First-principles data

At the PET-OMat-S (machine-learned potential) level, Mo12CoIr3 [Fm-3] shows a V/N of 15.2 Å³/atom.
At the MACE-MPA-0 (machine-learned potential) level, Nb$_4$NiPt [P4mm] shows a V/N of 16.5 Å³/atom.
According to r²SCAN, HfTi$_2$Co$_2$Li$_3$ [Ama2] has a V/N of 15.3 Å³/atom.
According to r2SCAN+SOC, Y$_2$Ge$_3$ [Immm] has a V/N of 21.8 Å³/atom.
At the SevenNet-0 (machine-learned potential) level, BaY$_2$O$_2$ [I4/mmm] (remark: doubtful: it relaxed to a cell whose proportions differ from the given one's by over 8%) shows a V/N of 26.6 Å³/atom.
At the optB88-vdW level, MgAg2SiS4 [I-42m] shows a V/N of 22.2 Å³/atom.
According to r2SCAN+rVV10, RuRhCoAl [P3m1] has a V/N of 13.1 Å³/atom.
According to r2SCAN+SOC, Ta$_3$Nb$_2$Au [Cmmm] has a V/N of 17.7 Å³/atom.
According to HSE06, Sc$_6$HfZrO$_2$ [Cm] has a V/N of 19.2 Å³/atom.
According to rMS-RPBEl, ScAg$_3$As$_2$O$_8$ [C2/m] has a V/N of 14.4 Å³/atom.
According to MACE-MPA-0 (machine-learned potential), ScRuCoP$_2$ [I-4m2] has a V/N of 13.7 Å³/atom.
According to r²SCAN, WGaSe$_4$ [C2/m] has a V/N of 22.0 Å³/atom.
According to MACE-MPA-0 (machine-learned potential), FeCo2Ni2 [Cm] has a V/N of 11.2 Å³/atom.
According to MACE-MPA-0 (machine-learned potential), HfSn3O8 [P2] has a V/N of 12.4 Å³/atom.
According to GGA-PBEsol, Tl$_2$HgSnS$_4$ [C2] has a V/N of 26.0 Å³/atom.
According to PET-OMat-S (machine-learned potential), Fe2Pd6Cu [Fmmm] has a V/N of 14.4 Å³/atom.
According to MACE-MPA-0 (machine-learned potential), SrPbGe [Pnma] has a V/N of 29.9 Å³/atom.
At the optB88-vdW level, ordered Ta$_{1.5}$Nb$_{1.5}$In [I4mm] shows a V/N of 19.1 Å³/atom.
According to GGA-PBEsol, Sc$_4$AgIn$_2$Ga [R-3m] has a V/N of 20.3 Å³/atom.
At the PET-OMat-S (machine-learned potential) level, ordered Ta$_{0.5}$Nb$_{1.5}$C [Pmn2$_1$] shows a V/N of 14.2 Å³/atom.
When Ba2NH (R-3m) is measured, the volume is 23.97 Å³/atom (293 K, diffraction). At the GGA-PBEsol level, Ba$_2$NH [P-3m1] shows a V/N of 22.1 Å³/atom.
At the GGA-PBEsol level, CsAg2Br3 [Cmcm] shows a V/N of 33.0 Å³/atom.
At the MACE-MPA-0 (machine-learned potential) level, WMo2CrC4 [Imm2] shows a V/N of 9.9 Å³/atom.
According to HSE06, Sc$_6$GeTe$_4$S [C2/m] has a V/N of 23.3 Å³/atom.